{"compound": "Eu2ScSbO6", "space_group": "C2/m", "method": "DFT (r2SCAN)", "density [g/cm³]": 7.24, "cohesive energy [eV/atom]": 5.71}
{"compound": "Ti3Sn", "space_group": "#223", "method": "DFT (r2SCAN)", "largest atomic moment [μB]": 0.84, "magnetisation [T]": 0.56, "size of the spin polarisation at Fermi level [%]": 2, "lead of parallel spins over the best other order [meV per magnetic atom]": 19}
{"compound": "Y2MnCrO6", "space_group": "#14", "method": "DFT (r2SCAN)", "volume [Å³ per atom]": 11.0}
{"compound": "Cd3P2", "space_group": "#224", "method": "r²SCAN+rVV10", "formation energy [eV per atom]": 0.07, "experiment": "Cd3P2 (P42/nmc): formation enthalpy = -24 kcal/mol"}
{"compound": "Ra2Ba2Ta2O9", "space_group": "P63/mmc", "method": "DFT (r2SCAN)", "volume [Å³ per atom]": 18.0}
{"compound": "TlPb3Cl9", "space_group": "Pm-3m", "method": "DFT (r2SCAN)", "electronic permittivity by r2SCAN": 7.20}
{"compound": "MgOsGe2", "space_group": "#63", "method": "DFT (r2SCAN)", "volume [Å³ per atom]": 16.0}
{"compound": "CaPt4Ga2", "space_group": "#140", "system": "ISPIN = 1", "method": "DFT (r2SCAN)", "density [g/cm³]": 12.77, "cohesive energy [eV/atom]": 5.08, "states at Fermi level [per eV per atom]": 0.43}
{"compound": "Ca3La2Fe3O12", "space_group": "#2", "method": "DFT (r2SCAN)", "largest atomic moment [μB]": 3.04, "magnetisation [T]": 0.00, "lead of parallel spins over the best other order [meV per magnetic atom]": -21}
{"compound": "Ba2LuPaO6", "space_group": "#225", "method": "DFT (r2SCAN)", "net magnetic moment [μB per atom]": 0.00}
{"compound": "KRh2Te2", "space_group": "#139", "method": "DFT (r2SCAN)", "largest atomic moment [μB]": 0.38, "magnetisation [T]": 0.08, "size of the spin polarisation at Fermi level [%]": 21, "lead of parallel spins over the best other order [meV per magnetic atom]": 0.0}
{"compound": "NaNi2GeO6", "space_group": "#63", "method": "r²SCAN+rVV10", "computed band gap [eV]": 0.00}
{"compound": "FeTa2O6", "space_group": "#71", "method": "DFT (PBE)", "volume [Å³ per atom]": 12.4, "experiment": "FeTa2O6 (P42/mnm): volume = 11.58 Å³/atom (diffraction)"}
{"compound": "Cs3NiO2(O2)2", "space_group": "#5", "method": "r²SCAN+U", "remark": "the magnetic order is undecided", "largest atomic moment [μB]": 0.80, "magnetisation [T]": 0.14, "lead of parallel spins over the best other order [meV per magnetic atom]": 1}
{"compound": "RaSrAt4", "space_group": "#11", "method": "r²SCAN+rVV10", "formation energy [eV per atom]": -1.71}
{"compound": "ordered Na0.2Li0.8F", "space_group": "#87", "method": "DFT (r2SCAN)", "net magnetic moment [μB per atom]": 0.00}
{"compound": "MnSiN2", "space_group": "Pna21", "method": "DFT (PBE)", "computed least direct gap [eV]": 1.64}
{"compound": "EuS2", "space_group": "#140", "method": "r²SCAN+U, with Eu²⁺ and U = 5 eV", "position of the lowest empty 4f level by r2SCAN+U [eV]": 9.1, "position of the highest filled 4f level by r2SCAN+U [eV]": -1.2}
{"compound": "Li2MgGe", "space_group": "#186", "method": "hybrid DFT (HSE06)", "computed band gap [eV]": 0.00}
{"compound": "Tl3GeTe3", "space_group": "#148", "method": "DFT (r2SCAN)", "volume [Å³ per atom]": 35.3}
{"compound": "Na4Si5N8", "space_group": "C2", "method": "hybrid DFT (HSE06)", "net magnetic moment [μB per atom]": 0.00}
{"compound": "rhombohedral LaFeO3", "space_group": "R-3c", "method": "PBE+U", "net magnetic moment [μB per atom]": 0.00, "experiment": "LaFeO3 (orthorhombic perovskite, Pnma): saturation moment per atom = 0.0088 μB (single crystal, in a saturating field, weak ferromagnetic moment of canted antiferromagnet)"}
{"compound": "Eu2RhPt", "space_group": "#38", "method": "DFT (r2SCAN)", "volume [Å³ per atom]": 23.6}
{"compound": "rock-salt KBr", "method": "DFT (PBE)", "net magnetic moment [μB per atom]": 0.00}
{"compound": "NaHF2", "space_group": "#166", "method": "DFT (PBE)", "formation energy [eV per atom]": -2.25, "experiment": "formation enthalpy = -216.6 kcal/mol, or -2.348 eV/atom (298 K)"}
{"compound": "U2Co3Si5", "space_group": "#72", "method": "DFT (r2SCAN)", "computed band gap [eV]": 0.00, "experiment": "band gap = 0 eV (a metal, no gap)"}
{"compound": "HfV2Ga4", "space_group": "#139", "method": "DFT (r2SCAN)", "bulk modulus [GPa]": 149}
{"compound": "Pr2CoAlO6", "space_group": "#148", "method": "DFT (r2SCAN)", "remark": "4f moments left out", "net magnetic moment [μB per atom]": 0.00}
{"compound": "Mn2BiSb", "space_group": "#164", "method": "DFT (r2SCAN)", "volume [Å³ per atom]": 22.8}
{"compound": "LiY(BH4)4", "space_group": "P-42m", "method": "r²SCAN+rVV10", "net magnetic moment [μB per atom]": 0.00}
{"compound": "Mn4Ta2O9", "space_group": "#165", "method": "DFT (r2SCAN)", "volume [Å³ per atom]": 11.6}
{"compound": "InTaS2", "space_group": "P-6m2", "method": "DFT (PBE)", "volume [Å³ per atom]": 21.5}